Within GFN1-xTB (tight binding), Ge3Si (P-4m2) is found to have a volume of 24 Å³/atom.
Within PET-OMAD-S (machine-learned potential), La4BiSb3 (Pm-3m) is found to have a volume of 35 Å³/atom.
Within MEAM (force field), hcp Mg (P63/mmc) (at 4 GPa) is found to have a volume of 21 Å³/atom. In experiments on Mg (P63/mmc) at ambient pressure, the volume is 23.79 Å³/atom (diffraction).
Within PET-OMAD-S (machine-learned potential), CsK3H4 (Pm-3m) is found to have a volume of 25 Å³/atom.